First-principles data

As measured, MoN (P63mc) has a volume of 10.01 Å³/atom (diffraction). Calculations on MoN (Pnma) with GGA-PBEsol yield an average volume per atom of 9.8 Å³/atom. With r²SCAN, we obtain for SrAgGe (P6_3/mmc) a shear modulus G of 24 GPa and a Young's modulus of 63 GPa. With r²SCAN+U, we obtain for Sr3Mn2O6(O2) (Cm) an average volume per atom of 12.4 Å³/atom. With r²SCAN, we obtain for Cr2H5 (C2/c) a magnetization M of 0.00 μB/atom. Experimentally, Rb2NaRhF6 (Fm-3m) has a volume of 15.31 Å³/atom (diffraction). With r²SCAN+rVV10, we obtain for Rb2NaRhF6 (Fm-3m) an average volume per atom of 14.8 Å³/atom. With HSE06, we obtain for Cs4KF5 (R-3m) a magnetization M of 0.00 μB/atom. With r²SCAN+U, we obtain for BeMoO4 (beryllium molybdate) (I-4) an average volume per atom of 19.0 Å³/atom. Calculations on Rb2InH2(BH4) (P2_1/m) with r²SCANh yield a magnetization M of 0.00 μB/atom. Calculations on Rb2GeSe3 (C2/m) with HSEsol yield a magnetization M of 0.00 μB/atom. In experiments on GeO2 (rutile, P42/mnm), the band gap is 4.68 eV (10 K, optical absorption). Calculations on GeO2 (germanium dioxide) (P1) with GGA-PBE yield a calculated energy band gap of 3.35 eV. With r²SCAN+rVV10, we obtain for antiperovskite Ca3BiN (Pm-3m) a ρ_calc of 4.95 g/cm3 and a cohesive energy Ec of 4.05 eV/atom. Calculations on TaNiAl (F-43m) with HSE06 yield a calculated Eg^dir of 0.21 eV. Calculations on rock-salt MnO (Fm-3m) (start: r²SCAN) with DFT (r²SCAN) yield an Eg (r2SCAN starting point of G0W0) of 1.64 eV. With r²SCAN, we obtain for La3NiGe5 (R32) an average volume per atom of 22.7 Å³/atom. Experimentally, Li2FeSiO4 (Pmn21) has a volume of 10.44 Å³/atom (diffraction). Calculations on Li2FeSiO4 (lithium iron silicate) (P2/c) with r²SCAN+U yield an average volume per atom of 8.5 Å³/atom. Calculations on Y2MnCrO7 (Imma) with r²SCAN+U yield a ρ_calc of 5.38 g/cm3 and an energy above the convex hull of competing phases of 18 meV/atom. With r²SCAN, we obtain for Hf3Ti5Ga2Al2 (P-3m1) a ΔEf of -0.40 eV/atom. Calculations on Mn2Zn4As2Te3 (I-4m2) with HSE06 yield a calculated energy band gap of 1.35 eV. Calculations on LiCuCdBr4 (I-4) with GGA-PBE yield an average volume per atom of 29.6 Å³/atom. With r²SCAN+rVV10, we obtain for CsRbCl (P4/nmm) a monolayer ionization potential of 2.36 eV, a work function difference ΔΦ between the two faces of a free-standing layer of 0.00 eV, a calculated Eg(monolayer) − Eg(bulk) of 0.00 eV, an isolated-layer net areal moment density m/A of 0 μB per nm² and an exfoliation energy normalised by in-plane area of 14.6 meV/Å^2. Measurements on Cs2AgBiBr6 (Fm-3m) find a band gap of 2.3 eV (indirect). Calculations on Cs2AgBiBr6 (cesium silver bismuth bromide) (Fm-3m) with DD-r²SCANH with spin-orbit coupling yield a calculated energy band gap of 2.42 eV. Calculations on Si2ON2 (disilicon dinitride oxide) (R3) with r²SCAN yield a magnetization M of 0.00 μB/atom. Calculations on FeGaCl6 (P2/c) with r²SCAN+U yield a ρ_calc of 2.30 g/cm3 and an energy above the convex hull of competing phases of 13 meV/atom. With r²SCAN, we obtain for K2NaYF6 (P2_1/c) a calculated Eg^dir of 7.78 eV. With r²SCAN, we obtain for Ce3Si4 (Immm) a ρ_calc of 5.62 g/cm3, an energy above the convex hull of competing phases of -14 meV/atom, a cohesive energy Ec of 5.11 eV/atom and a D(EF) of 0.97 per eV per atom. Calculations on AgAlP2Se6 (C2) with r²SCAN+D4 yield a magnetization M of 0.00 μB/atom. With r²SCAN+rVV10, we obtain for MoBr4 (P2/c) (remark: the magnetic order is undecided) a highest magnetic moment on any atom of 1.42 μB, a net magnetization of 0.16 T, an absolute spin polarisation at the Fermi level of 100 % and a ferromagnetic stabilization energy relative to the lowest competing magnetic order of 1.9 meV per magnetic atom. Calculations on Li3Y2As2P (R3m) with r²SCAN+rVV10 yield a ρ_calc of 4.24 g/cm3, an energy above the convex hull of competing phases of 16 meV/atom and a cohesive energy Ec of 4.23 eV/atom. Calculations on LaMg8Zn (C2/m) (nonmagnetic calculation) with r²SCAN yield a calculated energy band gap of 0.00 eV. Calculations on Cr2MnB3 (Cmcm) with r²SCAN, under hydrostatic pressure yield a hydrostatic bulk modulus of 255 GPa. Calculations on pyrite-type lead dioxide with r²SCAN yield a shear modulus G of 65 GPa and a Young's modulus of 172 GPa. With GGA-PBE, we obtain for NaAlS2 (Pna21) a magnetization M of 0.00 μB/atom.